DFT results

Experimentally, ZrV2 (Fd-3m) has a Debye temperature of 230 K (from the room-temperature elastic constants, on a polycrystal).
Task: estimate the DFT-LDA result for cubic Laves phase ZrV$_{2}$.
Answer: longitudinal acoustic velocity (v$_{L}$) 5.19 km/s, transverse sound velocity v$_{t}$ 1.60 km/s and Debye temperature θ$_{D}$ 218 K

Q: What does BLYP give for alpha-BeCl2 (Ibam) (remark: it relaxed far from the starting structure)?
A: The theoretical band-gap energy is 6.44 eV.

In the lab, GdPt (Pnma) shows a formation enthalpy of -218.6 kJ/mol (powder, direct synthesis calorimetry).
Q: What does PET-OMATPES (a learned potential that was trained on r²SCAN), at its own relaxed structure and not DFT's give for GdPt (#62)?
A: The ΔE$_{f}$ is -1.31 eV atom⁻¹.

As measured, Y3Fe5O12 (Ia-3d) has a formation enthalpy of -4980 kJ/mol (cubic garnet, powder, 298 K, oxide melt drop solution calorimetry).
Task: estimate the PBE0 result for Y3Fe5O12 (Ia-3d).
Answer: ΔE$_{f}$ -2.55 eV atom⁻¹

Measurements on Hf2Cu (I4/mmm) find a = 3.164, c = 11.153 Å (C11b).
Q: What does AM05 give for C11b Hf$_{2}$Cu?
A: The lattice parameter a is 3.137 Å and the c-axis length is 11.004 Å.

Q: What does vdW-DF3-opt2 give for Pb4FeSb6S14 (P21/c)?
A: The spin magnetic moment of Fe is 0.00 μB.

In the lab, YAl3(BO3)4 (R32) shows an optical gap of 7.5 eV (ultraviolet transmission cutoff).
Q: What does r²SCAN+rVV10 give for huntite-type YAl$_{3}$(BO$_{3}$)$_{4}$?
A: The theoretical direct band gap is 6.15 eV.

Experiment gives NiSi (Pnma) a = 5.186, b = 3.331, c = 5.625 Å (powder X-ray diffraction, on the paper's own axes).
Q: What does vdW-DF2 give for MnP-type NiSi (#62)?
A: The lattice parameter a is 5.317 Å, the unit-cell parameter b is 3.416 Å and the c-axis length is 5.848 Å.

In experiments on Ba3InS4Cl (I4/mcm), a = 8.361, c = 14.381 Å (296 K, diffraction).
Q: What does revTPSS give for Ba$_{3}$InS$_{4}$Cl (#140)?
A: The lattice parameter a is 8.361 Å and the c-axis length is 14.461 Å.

Experiment gives ZrO2 (Fm-3m) a zone-centre TO phonon of 354 cm⁻¹ (fluorite).
Q: What does r²SCAN+rVV10 give for c-ZrO$_{2}$?
A: The TO phonon wavenumber at the Brillouin zone centre is 252 cm^-1.

Measurements on MgTe2O5 (Pbcn) find a = 7.239, b = 10.658, c = 5.988 Å (295 K, diffraction, on the paper's own axes).
Q: What does r²SCAN0 give for MgTe$_{2}$O$_{5}$ (#60)?
A: The lattice parameter a is 7.246 Å, the unit-cell parameter b is 10.640 Å and the c-axis length is 5.941 Å.

Q: What does HSE06 hybrid DFT give for cubic Laves phase ZrZn$_{2}$?
A: The spin magnetic moment of Zr is 0.72 μB.

In the lab, MgBr2 (P-3m1) shows a band gap of 8.2 eV.
Q: What does r²SCAN+rVV10 give for MgBr$_{2}$ (#164)?
A: The theoretical band-gap energy is 5.12 eV.

As measured, W18O49 (P2/m) has a volume of 13.16 Å³/atom (diffraction).
Task: estimate the PET-OMATPES (a learned potential that was trained on r²SCAN), at its own relaxed structure and not DFT's result for W18O49 (P2/m).
Answer: V/N 13.3 Å3/atom

Experiment gives Cu2CoSnS4 (I-42m) a = 5.4, c = 10.796 Å (stannite, powder XRD).
Q: What does revPBE+D3 give for stannite Cu$_{2}$CoSnS$_{4}$ (remark: D3 may have made this false)?
A: The lattice parameter a is 5.317 Å and the c-axis length is 10.507 Å.

Experimentally, MgAl2O4 (Fd-3m) has a refractive index of 1.72 (spinel, visible light).
Q: What does r2SCAN meta-GGA give for MgAl$_{2}$O$_{4}$ spinel (on the r2SCAN+D4 structure) (remark: of the electrons alone, at long wavelengths)?
A: The refraction index is 1.70 and the linear birefringence is 0.000.